DFT results

yttrium scandium gallium nitride (Y2ScGaN4) (space group No. 166) by PET-OMAD-S (machine-learned potential) -> polycrystalline shear modulus in the Voigt-Reuss-Hill approximation 71.72 GPa, Young's modulus (Voigt–Reuss–Hill average) 189.9 GPa, elastic stiffness coefficient c11 312.3 GPa, elastic stiffness coefficient c12 136.5 GPa, elastic stiffness coefficient c13 94.75 GPa, elastic stiffness coefficient c33 345.2 GPa
La-Pb compound LaPb3 (space group No. 221), under an applied pressure of 8 GPa by PET-OMAD-S (machine-learned potential) -> polycrystalline shear modulus in the Voigt-Reuss-Hill approximation 12.96 GPa, Young's modulus (Voigt–Reuss–Hill average) 36.97 GPa, elastic stiffness coefficient c11 85.10 GPa, elastic stiffness coefficient c12 83.18 GPa, elastic stiffness coefficient c44 38.70 GPa, isotropic Poisson ratio (VRH) 0.426
Si2N2O (space group Cmc21), at 4 GPa by PET-OMAD-S (machine-learned potential) -> polycrystalline shear modulus in the Voigt-Reuss-Hill approximation 89.60 GPa, Young's modulus (Voigt–Reuss–Hill average) 218.1 GPa, isotropic Poisson ratio (VRH) 0.217, longitudinal acoustic velocity (polycrystalline average) 9.292 km/s, transverse elastic wave velocity in the polycrystal 5.586 km/s, Debye temperature derived from elastic moduli 812.9 K [experimental value: Si2N2O (Cmc21) at ambient pressure: shear modulus = 92 GPa (ceramic, hot-pressed), Young's modulus = 220 GPa (ceramic, hot-pressed), Poisson's ratio = 0.2 (ceramic, hot-pressed)]
sodium magnesium zinc arsenide (Na4Mg3ZnAs4) (space group No. 121) by DFT-LDA -> polycrystalline shear modulus in the Voigt-Reuss-Hill approximation 23.33 GPa, Young's modulus (Voigt–Reuss–Hill average) 58.52 GPa, highest phonon frequency at q = 0 for the cell used in the calculation 343.9 cm-1, mixing energy relative to NaMgAs and NaZnAs in the P4/nmm structure -0.308 meV atom⁻¹, isotropic Poisson ratio (VRH) 0.254, longitudinal acoustic velocity (polycrystalline average) 4.505 km/s
α-magnesium hydride, under an applied pressure of 2.5 GPa by DFT (PBEsol) -> polycrystalline shear modulus in the Voigt-Reuss-Hill approximation 27.98 GPa, Young's modulus (Voigt–Reuss–Hill average) 72.69 GPa, elastic stiffness coefficient c11 69.36 GPa, elastic stiffness coefficient c12 58.05 GPa, elastic stiffness coefficient c13 38.79 GPa
Al-Ta-Ru compound Al2TaRu3 (space group No. 123) by PET-OMat-S (machine-learned potential) -> polycrystalline shear modulus in the Voigt-Reuss-Hill approximation 112.3 GPa, Young's modulus (Voigt–Reuss–Hill average) 286.1 GPa, elastic stiffness coefficient c11 372.0 GPa, elastic stiffness coefficient c12 146.9 GPa, elastic stiffness coefficient c13 119.0 GPa, elastic stiffness coefficient c33 385.1 GPa
TiSiO4 (space group F-43m) by DFT-LDA -> polycrystalline shear modulus in the Voigt-Reuss-Hill approximation 25.62 GPa, Young's modulus (Voigt–Reuss–Hill average) 71.85 GPa, isotropic Poisson ratio (VRH) 0.402, longitudinal acoustic velocity (polycrystalline average) 9.052 km/s, transverse elastic wave velocity in the polycrystal 3.665 km/s
ordered CdS0.5Te0.5 (space group No. 115) by PET-OMAD-S (machine-learned potential) -> polycrystalline shear modulus in the Voigt-Reuss-Hill approximation 14.54 GPa, Young's modulus (Voigt–Reuss–Hill average) 39.65 GPa, elastic stiffness coefficient c11 75.80 GPa, elastic stiffness coefficient c12 28.83 GPa, elastic stiffness coefficient c13 40.97 GPa, elastic stiffness coefficient c33 61.16 GPa
GaBP2 (space group No. 156), -1% isotropic strain within the (0001) plane by DFT (PBEsol) -> polycrystalline shear modulus in the Voigt-Reuss-Hill approximation 83.86 GPa, Young's modulus (Voigt–Reuss–Hill average) 203.8 GPa, elastic stiffness coefficient c11 231.6 GPa, elastic stiffness coefficient c12 58.69 GPa, elastic stiffness coefficient c13 45.08 GPa, elastic stiffness coefficient c33 321.0 GPa
Ca2As (space group I4/mmm) by DFT (PBEsol) -> polycrystalline shear modulus in the Voigt-Reuss-Hill approximation 32.62 GPa, Young's modulus (Voigt–Reuss–Hill average) 77.26 GPa, elastic stiffness coefficient c11 74.56 GPa, elastic stiffness coefficient c12 13.27 GPa, elastic stiffness coefficient c13 20.85 GPa, elastic stiffness coefficient c33 119.0 GPa
matlockite-type BaFCl (space group No. 129) by PET-OMAD-S (machine-learned potential) -> polycrystalline shear modulus in the Voigt-Reuss-Hill approximation 19.00 GPa, Young's modulus (Voigt–Reuss–Hill average) 49.92 GPa, elastic stiffness coefficient c11 71.53 GPa, elastic stiffness coefficient c12 26.44 GPa, elastic stiffness coefficient c13 35.70 GPa, elastic stiffness coefficient c33 63.08 GPa [experimental value: C11 = 71.9 GPa (sound velocities), C12 = 28.2 GPa (sound velocities), C13 = 31.9 GPa (sound velocities), C33 = 65.6 GPa (sound velocities)]
hafnium molybdenum carbide (HfMoC) (space group No. 156) by PET-MAD-S 1.6 (machine-learned potential) -> polycrystalline shear modulus in the Voigt-Reuss-Hill approximation 69.74 GPa, Young's modulus (Voigt–Reuss–Hill average) 188.4 GPa, elastic stiffness coefficient c11 380.6 GPa, elastic stiffness coefficient c12 101.9 GPa, elastic stiffness coefficient c13 129.3 GPa, elastic stiffness coefficient c33 419.3 GPa
fergusonite lanthanum niobate by DFT (PBEsol) -> polycrystalline shear modulus in the Voigt-Reuss-Hill approximation 54.86 GPa, Young's modulus (Voigt–Reuss–Hill average) 144.2 GPa, isotropic Poisson ratio (VRH) 0.314, longitudinal acoustic velocity (polycrystalline average) 5.788 km/s, transverse elastic wave velocity in the polycrystal 3.013 km/s
Si3C5 (space group No. 215) by DFT-LDA -> polycrystalline shear modulus in the Voigt-Reuss-Hill approximation 227.0 GPa, Young's modulus (Voigt–Reuss–Hill average) 527.2 GPa, highest phonon frequency at q = 0 for the cell used in the calculation 907.8 cm-1, mixing energy relative to Si and C in the Fd-3m structure 146.9 meV atom⁻¹, isotropic Poisson ratio (VRH) 0.161, Vickers hardness HV from an empirical formula 34.28 GPa
tetragonal strontium tungstate by PET-OMAD-S (machine-learned potential) -> polycrystalline shear modulus in the Voigt-Reuss-Hill approximation 30.36 GPa, Young's modulus (Voigt–Reuss–Hill average) 79.54 GPa, elastic stiffness coefficient c11 116.8 GPa, elastic stiffness coefficient c12 64.02 GPa, elastic stiffness coefficient c13 42.93 GPa, elastic stiffness coefficient c33 101.0 GPa
strontium gallium tin hydride (SrGaSnH) (space group No. 156) by PET-OMAD-S (machine-learned potential) -> polycrystalline shear modulus in the Voigt-Reuss-Hill approximation 27.49 GPa, Young's modulus (Voigt–Reuss–Hill average) 67.65 GPa, elastic stiffness coefficient c11 99.38 GPa, elastic stiffness coefficient c12 29.08 GPa, elastic stiffness coefficient c13 24.84 GPa, elastic stiffness coefficient c33 46.59 GPa
antifluorite lithium telluride (space group No. 225) by DFT-LDA -> polycrystalline shear modulus in the Voigt-Reuss-Hill approximation 19.92 GPa, Young's modulus (Voigt–Reuss–Hill average) 48.81 GPa, elastic stiffness coefficient c11 51.25 GPa, elastic stiffness coefficient c12 18.73 GPa, elastic stiffness coefficient c44 22.82 GPa, isotropic Poisson ratio (VRH) 0.225
rock-salt cesium chloride (space group No. 225) by PET-OMAD-S (machine-learned potential) -> polycrystalline shear modulus in the Voigt-Reuss-Hill approximation 6.56 GPa, Young's modulus (Voigt–Reuss–Hill average) 17.12 GPa, elastic stiffness coefficient c11 33.11 GPa, elastic stiffness coefficient c12 5.30 GPa, elastic stiffness coefficient c44 3.76 GPa, isotropic Poisson ratio (VRH) 0.304 [experimental value: CsCl (CsCl type, Pm-3m): shear modulus = 10.03 GPa (298 K, Hill average from single-crystal constants, ultrasonic pulse); CsCl (cubic, Pm-3m): Young's modulus = 25 GPa (293 K, polycrystal average from single-crystal data), Poisson's ratio = 0.27 (polycrystal, 293 K)]
In4P3Bi (space group No. 121) by PET-OMAD-S (machine-learned potential) -> polycrystalline shear modulus in the Voigt-Reuss-Hill approximation 25.05 GPa, Young's modulus (Voigt–Reuss–Hill average) 64.91 GPa, elastic stiffness coefficient c11 74.24 GPa, elastic stiffness coefficient c12 42.57 GPa, elastic stiffness coefficient c13 41.93 GPa, elastic stiffness coefficient c33 74.49 GPa
Si2As2O (space group No. 36) by PET-MAD-S 1.6 (machine-learned potential) -> polycrystalline shear modulus in the Voigt-Reuss-Hill approximation 33.78 GPa, Young's modulus (Voigt–Reuss–Hill average) 76.10 GPa, isotropic Poisson ratio (VRH) 0.127, longitudinal acoustic velocity (polycrystalline average) 4.670 km/s, transverse elastic wave velocity in the polycrystal 3.054 km/s, Debye temperature derived from elastic moduli 364.9 K
HgZnSeTe (space group No. 160) by DFT (PBEsol) -> polycrystalline shear modulus in the Voigt-Reuss-Hill approximation 16.97 GPa, Young's modulus (Voigt–Reuss–Hill average) 45.58 GPa, elastic stiffness coefficient c11 70.80 GPa, elastic stiffness coefficient c12 34.46 GPa, elastic stiffness coefficient c13 34.69 GPa, elastic stiffness coefficient c33 88.84 GPa
yttrium thiophosphate (space group No. 82) by PET-OMat-S+D3(BJ) (machine-learned potential) -> polycrystalline shear modulus in the Voigt-Reuss-Hill approximation 16.65 GPa, Young's modulus (Voigt–Reuss–Hill average) 41.99 GPa, elastic stiffness coefficient c11 62.75 GPa, elastic stiffness coefficient c12 17.91 GPa, elastic stiffness coefficient c13 19.54 GPa, elastic stiffness coefficient c33 34.35 GPa
half-Heusler LiAlSi by DFT (PBEsol) -> polycrystalline shear modulus in the Voigt-Reuss-Hill approximation 54.59 GPa, Young's modulus (Voigt–Reuss–Hill average) 128.2 GPa, elastic stiffness coefficient c11 129.2 GPa, elastic stiffness coefficient c12 33.92 GPa, elastic stiffness coefficient c44 59.77 GPa, isotropic Poisson ratio (VRH) 0.175
ordered K0.25Na0.75Br (space group No. 221) by PET-OMAD-S (machine-learned potential) -> polycrystalline shear modulus in the Voigt-Reuss-Hill approximation 10.69 GPa, Young's modulus (Voigt–Reuss–Hill average) 27.15 GPa, highest phonon frequency at q = 0 for the cell used in the calculation 182.6 cm-1, mixing energy relative to NaBr and KBr in the Fm-3m structure 30.08 meV atom⁻¹, isotropic Poisson ratio (VRH) 0.270, longitudinal acoustic velocity (polycrystalline average) 3.316 km/s